Compound & Symmetry & Case & Theory & Remark & Result & lab value \\
\hline
GeAlSbSe & P3m1 & - & rev-vdW-DF2 & - & elastic constant C13 13.70 GPa; elastic constant C33 22.00 GPa; elastic constant C44 8.70 GPa; Poisson's ratio (Hill average) 0.250 & - \\
Rb2Ag2HfS4 & C222 & - & DFT-r2SCAN & without LO-TO splitting & highest zone-center phonon 368 cm⁻¹ & - \\
TiTaCuC & R3m & - & PET-MAD-S 1.6 (machine-learned potential) & - & formation energy -0.44 eV per atom & - \\
Cs2H2SSe & Pm & - & evGW0@r2SCAN & - & computed band gap 5.48 eV & - \\
chalcopyrite MgSiAs2 & I-42d & - & DFT-HSE06 & - & computed smallest direct gap 1.810 eV & band gap = 1.83 eV \\
Sb2S2Se & R-3m & at p = 1.5 GPa & optPBE-vdW & - & computed smallest direct gap 0.353 eV & Sb2S2Se (alloy, Pnma): band gap = 1.42 eV (film, optical transmission) \\
WRh2Al & I4/mmm & - & MACE-MPA-0 (machine-learned potential) & - & volume 14.3 Å³ per atom & - \\
ScInAlN3 & P3m1 & at p = 4 GPa & DFT-r2SCAN & - & volume 10.6 Å³ per atom & - \\
TiGeAs & I4mm & - & DFT-PBEsol & - & density of states within about 0.2 eV of the Fermi level 0.349 states/eV per atom; mean Fermi velocity 6.069 10⁵ m/s; shear modulus (Hill average) 109.8 GPa; Young's modulus (Hill average) 252.0 GPa; elastic constant C11 227.4 GPa; elastic constant C12 80.31 GPa & - \\
PbZn3Te2Se2 & Cmm2 & - & PET-OMat-S (machine-learned potential) & - & formation energy -0.46 eV per atom & - \\
Li2CdZnSb2 & R3m & - & rVV10 & - & volume 24.0 Å³ per atom & - \\
PtAg3 & Pm-3m & +2% uniaxial strain along [111] & r2SCAN+SOC & - & density of states within about 0.2 eV of the Fermi level 0.297 states/eV per atom; mean Fermi velocity 9.035 10⁵ m/s; energy relative to the unstrained cell 3.009 meV/atom; uniaxial stress, positive in tension 2.917 GPa & - \\
CuAuAgIn & I-4m2 & - & DFT-HSE06 & without LO-TO splitting & highest zone-center phonon 153 cm⁻¹ & - \\
Rb6Au4BrCl & I4/mmm & - & DFT-HSE06 & - & lowest optical phonon at the zone centre (negative if imaginary) 22.30 cm⁻¹ & - \\
Ga5AlP6 & P3m1 & - & DFT-PBEsol & without LO-TO splitting & highest zone-center phonon 450 cm⁻¹ & - \\
Y2W2Se9 & P-1 & - & DFT-PBEsol & - & lowest optical phonon at the zone centre (negative if imaginary) 31.61 cm⁻¹ & - \\
AgTlS & P-6m2 & - & DFT (LDA) & - & bulk modulus 57 GPa & - \\
cubic KTaO3 & - & under uniaxial strain of +2.4% in the [001] direction & DFT-PBEsol & without LO-TO splitting & highest zone-center phonon 529 cm⁻¹ & unstrained KTaO3 (cubic perovskite, Pm-3m): highest zone-centre phonon = 838 cm⁻¹ (232 K, infrared reflectance) \\
TiTaRu4Al2 & P4/mmm & - & PET-OMAD-S (machine-learned potential) & without LO-TO splitting & highest zone-center phonon 359 cm⁻¹ & - \\
Ti5Rh3 & Im-3m & - & DFT-PBEsol & - & density of states within about 0.2 eV of the Fermi level 1.098 states/eV per atom; shear modulus (Hill average) 52.22 GPa; Young's modulus (Hill average) 143.2 GPa; elastic constant C11 247.9 GPa; elastic constant C12 154.4 GPa; elastic constant C44 56.20 GPa & - \\
MnTe & F-43m & - & DFT-r2SCAN & - & volume 32.5 Å³ per atom & MnTe (P63/mmc): volume = 25.20 Å³/atom (diffraction) \\
Na2PdO2 & R-3m & - & DFT (LDA) & - & density of states within about 0.2 eV of the Fermi level 0.604 states/eV per atom & - \\
BaBSe3 & P1 & - & AM05 & doubtful: it includes the strain energy of another functional's geometry & formation energy -0.87 eV per atom & - \\
Ba2La4S5O3 & Cm & - & r2SCAN+D4 & doubtful: it includes the strain energy of another functional's geometry & energy of mixing from BaLa2O4 and BaLa2S4 in the Fd-3m structure 24.37 meV/atom & - \\